Computed values

Formula & Space group & Case & Functional & Remark & Result & expt. \\
\hline
In₂SeS & - & isolated sheet & HSE06@PBE & doubtful & electron affinity 4.52 eV & - \\
HgO & Imm2 & - & PBE+D3(BJ) & - & lattice constant a 3.766 Å; lattice constant b 4.043 Å & a = 3.311, b = 5.526, c = 3.526 Å (diffraction, on the paper's own axes) \\
gamma-CuBr & F4̄3m, No. 216 & initial space group I4̄m2 & PBE0 & - & calculated band gap 2.37 eV & band gap 3.0 eV (approximate) \\
VSSe & P6₃mc, No. 186 & - & PBE+D3(BJ) & - & energy of formation -0.83 eV per atom & - \\
Hf₃Zr₂B₄N & R3m, No. 160 & - & DFT (PBEsol) & - & energy of formation -0.76 eV per atom & - \\
Ga₂AlP₂As & P3m1, No. 156 & lattice parameters set to In₂AlP₂As values & MACE-MPA-0 (machine-learned potential) & - & elastic constant C44 27.55 GPa & - \\
CuAu-ordered GaAlN2 & P-4m2 & -1% biaxial strain in the (001) plane & DFT (PBE) & - & energy relative to the unstrained cell 1.923 meV/atom; mean in-plane stress, positive in tension -2.723 GPa & - \\
ZrSnGeSi3N8 & R3m & +2.4% uniaxial strain along [0001] & DFT (LDA) & - & calculated smallest direct gap 0.793 eV & - \\
Sc₃Ga₂N₅ & R3̄m, No. 166 & lattice parameters set to Sc₃In₂N₅ values & WC & - & calculated smallest direct gap 1.600 eV & - \\
beta-GaSe & - & 0.5 GPa & DFT (LDA) & doubtful & mean electron mass 0.32 electron masses & GaSe (hexagonal, P63/mmc) at ambient pressure: electron mass 1.6 m_e (along c) \\
MgCoAsCl & P3m1, No. 156 & - & DFT (PBEsol) & - & density of states within about 0.2 eV of the Fermi level 0.767 states/eV per atom; mean Fermi velocity 2.688 10⁵ m/s; spin polarisation near the Fermi level -64.15 %; largest spin moment on one atom 1.727 μB & - \\
cubic PbTiO3 & Pm-3m & started as Pm-3m & DFT (LDA) & - & volume 11.7 Å³ per atom & PbTiO3 (P4mm): volume 12.62 Å³/atom (298 K, diffraction) \\
WGeSi & Cmmm, No. 65 & +2.4% biaxial strain in (001), no Poisson relaxation & DFT (PBE) & - & calculated band gap 0.00 eV & - \\
SnWS₃Se & P3m1, No. 156 & ε_biax = +1% in the (0001) plane & LDA (VWN) & - & calculated band gap 0.00 eV & - \\
LaH2F & P6/mmm & -0.8% uniaxial strain along [11-20] & DFT (LDA) & - & energy relative to the unstrained cell 0.369 meV/atom; uniaxial stress, positive in tension -0.886 GPa & - \\
6H-SiC & P6₃mc, No. 186 & - & PET-OMAD-S+D3(BJ) (machine-learned potential) & - & volume 10.2 Å³ per atom & volume 10.36 Å³/atom (6-layer polytype, diffraction) \\